Computed values

PBE+SOC run on half-Heusler TiPtGe, (001)-plane biaxial strain: +1.6% (remark: doubtful) finished: electron effective mass = 0.50 electron masses
SevenNet-0 (machine-learned potential) run on Fe1 Sb3 [Im-3] finished: longitudinal speed of sound in a polycrystal = 3.791 km/s, transverse speed of sound in a polycrystal = 1.641 km/s, elastic Debye temperature = 191.8 K; vs measured: Fe1 Sb3 (skutterudite, Im-3): Debye temperature = 245 K (film, from elastic constants, nuclear inelastic scattering)